Calculations on CoMoSi₄ (space group Cmmm) with PBEsol yield a bulk modulus B of 190 GPa.
With SevenNet-0 (machine-learned potential), we obtain for HfN₅NbTi₃ (space group R3m) a bulk modulus B of 264 GPa.
Calculations on tantalum pentafluoride (space group I4/m) with PBE+D3(BJ) yield a bulk modulus B of 21 GPa.
With r2SCAN+rVV10, we obtain for BFO (space group R3c) (at p = 5 GPa) a bulk modulus B of 155 GPa. Experiment gives BiFeO3 (R3c) at ambient pressure a bulk modulus of 100 GPa (powder, synchrotron XRD in a diamond anvil cell at room temperature).
With EAM (force field), we obtain for Co₄Fe₇Ni₃ (space group Pm) a bulk modulus B of 141 GPa.
With EAM (force field), we obtain for PtCoCu2 (space group R3m) a bulk modulus B of 144 GPa.
Calculations on CNNbTa (space group P4/mmm) with PET-OMat-S (machine-learned potential) yield a bulk modulus B of 305 GPa.
With PBEsol, we obtain for BaSbPO2 (space group P4/mmm) a bulk modulus B of 93 GPa.
With LDA, we obtain for L12 TiPd3 (space group Pm-3m) a bulk modulus B of 229 GPa.
Calculations on Al₈Mn₄Ti (space group I4/mmm) with MACE-MPA-0 (machine-learned potential) yield a bulk modulus B of 99 GPa.
Calculations on As₃Ga₄Sb (space group P4̄3m) (at the lattice parameters of In₄SbAs₃) with PET-MAD-S 1.6 (machine-learned potential) yield a bulk modulus B of 24 GPa.
Calculations on Y2O3 (space group Pbcn) (on the lattice of In2O3) with MACE-MPA-0 (machine-learned potential) yield a bulk modulus B of 238 GPa. In experiments on unstrained Y2O3 (Ia-3), the bulk modulus is 143 GPa.
With PET-OMat-S (machine-learned potential), we obtain for Al₁₀ReTa (space group P312) a bulk modulus B of 120 GPa.
With MACE-MPA-0 (machine-learned potential), we obtain for Hf₃O₈Zr (space group P1) a bulk modulus B of 202 GPa.
Calculations on Al₆Cu₂NiRu₃ (space group Cmmm) with PET-OMat-S (machine-learned potential) yield a bulk modulus B of 159 GPa.
Calculations on PtNiGeSi (space group Pm) with SevenNet-0 (machine-learned potential) yield a bulk modulus B of 139 GPa.